Computed values

With HSE06, we obtain for ilmenite-type ZnSiO₃ (+1% biaxial strain in the (10-10) plane) a volume per atom of 9.1 Å^3/atom. When unstrained ZnSiO3 (C2/c) is measured, the volume is 11.05 Å³/atom (diffraction).
Calculations on rutile SnO2 in P42/mnm (+3% biaxial strain in the (100) plane) with MACE-MPA-0 (machine-learned potential) yield a volume per atom of 12.8 Å^3/atom. Measurements on unstrained SnO2 (P42/mnm) find a volume of 11.91 Å³/atom (diffraction).
Calculations on Y2Pt6B in Fm-3m with PET-MAD-S 1.6 (machine-learned potential) yield a volume per atom of 16.4 Å^3/atom.
Calculations on Pt₄NbS₆Se₄ in P3m1 (+0.8% uniaxial strain along [11-20]) with rev-vdW-DF2 yield a volume per atom of 19.7 Å^3/atom.
With PBEsol, we obtain for Sn₂TiWSe₈ in C2/m a volume per atom of 24.6 Å^3/atom.
Calculations on Sc2PtAl4Si2 in I4/mmm with SevenNet-0 (machine-learned potential) yield a volume per atom of 17.6 Å^3/atom.
With HSE06, we obtain for elpasolite AlLiK₂H₆ a volume per atom of 11.8 Å^3/atom.
Calculations on ordered Si₀.₄Ge₀.₆ in R3m with HSE06 yield a volume per atom of 21.6 Å^3/atom.
With r2SCAN, we obtain for ordered AlP₀.₁₂₅As₀.₆₂₅Sb₀.₂₅ in R3m (-0.5% biaxial strain in the (11-20) plane) a volume per atom of 24.0 Å^3/atom.
With PBEsol, we obtain for D022 Pd₃Ta in I4/mmm (at 5 GPa) a volume per atom of 14.6 Å^3/atom. In experiments on Pd3Ta (I4/mmm) at ambient pressure, the volume is 15.01 Å³/atom (diffraction).
Calculations on RhPtW₆ in P4/mmm (-1% uniaxial strain along [001]) with PBEsol yield a volume per atom of 15.3 Å^3/atom.
With MACE-MPA-0 (machine-learned potential), we obtain for MoVN₂ in Pmma a volume per atom of 9.5 Å^3/atom.